DFT results

Compound; Symmetry; Case; Functional; Atomic volume [Å³ per atom]; experiment
alpha-PbO2-type titania; -; +0.8% uniaxial strain along [001]; DFT (PBEsol); 10.2; unstrained TiO2 (P42/mnm): volume = 10.39 Å³/atom (diffraction)
Hf3Ta2WN6; P-6; +1.2% uniaxial strain along [1-100]; MACE-MPA-0 (machine-learned potential); 11.7; -